First-principles data

Ag₂InGaTe₄ (I4̄)
functional: HSE06 hybrid DFT
theoretical band gap: 1.08 eV
measured: AgGa0.5In0.5Te2 (alloy, I-42d): band gap = 1.14 eV (film, optical absorption)

TbWB₄ (Pbam)
functional: HSE06 hybrid DFT
remark: 4f levels left out
theoretical band gap: 0.37 eV